Simulation summary

compound & symmetry & system & method & remark & electron affinity [eV] & expt. \\
\hline
monoclinic Hg2SSe (010) & Cm & 10.6 Å thick film & PBE & - & 4.66 & - \\
α-GeSe & Pnma & isolated sheet, 1-layer slab & rVV10 & - & 3.55 & GeSe (Pnma): electron affinity = 4.27 eV (ionisation energy less the band gap) \\
trigonal Al2AsP (11-20) & P3m1 & 7.9 Å thick film & PBE & - & 3.83 & - \\
BiSb3O4Br4 & - & isolated sheet & PBEsol & doubtful & 4.81 & - \\
CsHF2 & - & (100)-cut slab, film thickness ~9 Å, plane indexed on the ordered lattice, Cl replacing the outermost F atoms & PBEsol & - & 2.03 & - \\
rhombohedral Al4C2Si (11-20) & R-3m & 3.6 Å thick film & r2SCAN & - & 3.61 & - \\
brookite (TiO2) & - & (010) slab, 9.3 Å thick film & HSEsol & - & 4.97 & TiO2 (rutile, P42/mnm): electron affinity = 3.9 eV (approximate) \\
orthorhombic Ga3P2As (110) & Cmc21 & 3.8 Å thick film & PBEsol & - & 3.66 & - \\
anatase HfO2 (110) & - & 7.1 Å thick film & HSE06@PBE & - & 2.18 & HfO2 (phase not stated): electron affinity = 2.7 eV \\
InN (10-10) & - & 12.2 Å thick film & r2SCAN+D3(BJ) & - & 4.89 & InN (P63mc): electron affinity = 5.8 eV (approximate value) \\
Si2N2O & Cmc21 & (110) surface, 14.1 Å film & PBE & - & 2.85 & - \\
WMoS4 & Cm & sheet, 1 layer & HSE06@PBE & - & 3.61 & - \\